Simulation summary

compound	space group	case	lab value	method	result
ordered Sn0.25Ge0.75	R-3m	Ge-site Al (site 3 of 3), 4.17% Al-doped	-	r2SCAN meta-GGA	a-axis lattice constant 4.169 Å; unit-cell edge length c 41.26 Å; mean dopant-site bond length (CN = 4) 2.568 Å; relative change in volume per atom 0.132 %
Zr8Ni	I4/mmm	-	-	r2SCAN meta-GGA	a-axis lattice constant 10.90 Å; unit-cell edge length c 3.243 Å; calculated density 6.796 g/cm^3; mean nearest-neighbor separation 2.942 Å; average distance from Zr to its 12 nearest neighbors 3.166 Å
TaWMo3N5	P3m1	W-site Hf, on 1 of 4 sublattice sites	-	r2SCAN meta-GGA	a-axis lattice constant 2.891 Å; unit-cell edge length c 14.26 Å; mean dopant-site bond length (CN = 6) 2.220 Å; relative change in volume per atom 0.615 %
Ge5Se6	C2/m	Se-site S (site 1 of 2), 5.56% S-doped	-	DFT (PBEsol)	a-axis lattice constant 6.625 Å; length of lattice vector b 11.49 Å; unit-cell edge length c 6.655 Å; mean dopant-site bond length (CN = 5) 2.638 Å; relative change in volume per atom -0.483 %
SnZrNb2S8	P3m1	-	-	r2SCAN+D3(BJ)	a-axis lattice constant 3.525 Å; unit-cell edge length c 23.50 Å
Y12Ni6Sn	Im-3	Ni-site Pt, on 1 of 12 sublattice sites	-	r2SCAN meta-GGA	a-axis lattice constant 9.752 Å; mean dopant-site bond length (CN = 7) 2.825 Å; relative change in volume per atom 0.704 %
Fe2Co2PtNi3	Pmm2	-	-	r2SCAN meta-GGA	a-axis lattice constant 3.608 Å; length of lattice vector b 3.620 Å; unit-cell edge length c 7.104 Å
Sr2MgAu4Ge3	P-4m2	Au-site Ag (site 1 of 3), on 1 of 16 sublattice sites	-	r2SCAN meta-GGA	a-axis lattice constant 4.461 Å; unit-cell edge length c 10.93 Å; mean dopant-site bond length (CN = 4) 2.693 Å; relative change in volume per atom 0.055 %
PtPd2Au	C2/m	Au-site Ag, on 1 of 9 sublattice sites	-	r2SCAN meta-GGA	a-axis lattice constant 4.840 Å; length of lattice vector b 2.794 Å; unit-cell edge length c 9.363 Å; mean dopant-site bond length (CN = 12) 2.815 Å; relative change in volume per atom -0.101 %
La8Ni6CO15	C2/m	-	-	r2SCAN meta-GGA	a-axis lattice constant 5.599 Å; length of lattice vector b 26.35 Å; unit-cell edge length c 5.599 Å
CdSnO3	R32	-	-	r2SCAN meta-GGA	a-axis lattice constant 5.586 Å; unit-cell edge length c 14.43 Å
Mg2InAl3O8	C2/m	Al-site Co (4-fold site), on 1 of 6 sublattice sites	-	r2SCAN meta-GGA	a-axis lattice constant 10.12 Å; length of lattice vector b 5.803 Å; unit-cell edge length c 5.960 Å; mean dopant-site bond length (CN = 4) 1.886 Å; relative change in volume per atom 1.134 %
NbCu2	I4/mmm	-	-	r2SCAN meta-GGA	a-axis lattice constant 2.726 Å; unit-cell edge length c 11.04 Å; calculated density 8.906 g/cm^3; mean nearest-neighbor separation 2.565 Å; minimum nearest-neighbour distance 2.484 Å
TaAl	I41/amd	-	-	r2SCAN meta-GGA	a-axis lattice constant 3.931 Å; unit-cell edge length c 8.623 Å; calculated density 10.37 g/cm^3; mean nearest-neighbor separation 2.779 Å; minimum nearest-neighbour distance 2.779 Å
VMoC	P3m1	-	-	r2SCAN meta-GGA	a-axis lattice constant 2.970 Å; unit-cell edge length c 4.562 Å; calculated density 7.572 g/cm^3; mean nearest-neighbor separation 2.050 Å; minimum nearest-neighbour distance 2.020 Å
Zr3AlC2 MAX phase	P63/mmc	C-site B, on 1 of 16 sublattice sites	-	r2SCAN meta-GGA	a-axis lattice constant 3.342 Å; unit-cell edge length c 19.97 Å; mean dopant-site bond length (CN = 6) 2.366 Å; relative change in volume per atom 0.599 %
ScAlTa2O8	P2/m	-	-	r2SCAN meta-GGA	a-axis lattice constant 4.635 Å; length of lattice vector b 3.061 Å; unit-cell edge length c 9.366 Å
Mg2Cd4SSe5	Pm	Se-site Te (site 1 of 5), on 1 of 10 sublattice sites	-	r2SCAN meta-GGA	a-axis lattice constant 7.417 Å; length of lattice vector b 4.297 Å; unit-cell edge length c 10.50 Å; mean dopant-site bond length (CN = 4) 2.769 Å; relative change in volume per atom 1.900 %
MgFeCo3O8	R-3m	-	-	DFT (PBEsol)	a-axis lattice constant 5.546 Å; unit-cell edge length c 14.51 Å
Ba3Ga4Si2	C2/m	Si-site Cu, on 1 of 6 sublattice sites	-	r2SCAN meta-GGA	a-axis lattice constant 12.66 Å; length of lattice vector b 4.337 Å; unit-cell edge length c 9.053 Å; mean dopant-site bond length (CN = 3) 2.450 Å; relative change in volume per atom 0.478 %
Pd12AuIn3	P4/mmm	In-site Pb (site 2 of 2), on 1 of 6 sublattice sites	-	r2SCAN meta-GGA	a-axis lattice constant 4.028 Å; unit-cell edge length c 15.74 Å; mean dopant-site bond length (CN = 12) 2.846 Å; relative change in volume per atom 0.714 %
LuCo3B2	P6/mmm	Lu-site Y, on 1 of 6 sublattice sites	-	r2SCAN meta-GGA	a-axis lattice constant 4.945 Å; unit-cell edge length c 2.956 Å; mean dopant-site bond length (CN = 20) 2.891 Å; relative change in volume per atom 0.452 %
orthorhombic palladium monogermanide	-	-	a = 5.782, b = 3.481, c = 6.259 Å (diffraction, on the paper's own axes)	r2SCAN meta-GGA	a-axis lattice constant 5.765 Å; length of lattice vector b 3.568 Å; unit-cell edge length c 6.276 Å; calculated density 9.212 g/cm^3; mean nearest-neighbor separation 2.493 Å; average distance from Pd to its 10 nearest neighbors 2.741 Å
InPS3Se	P1	In-site Tl, 25% Tl-doped	-	HSE06 hybrid DFT	a-axis lattice constant 5.828 Å; length of lattice vector b 5.942 Å; unit-cell edge length c 6.155 Å; mean dopant-site bond length (CN = 4) 2.593 Å; relative change in volume per atom 0.691 %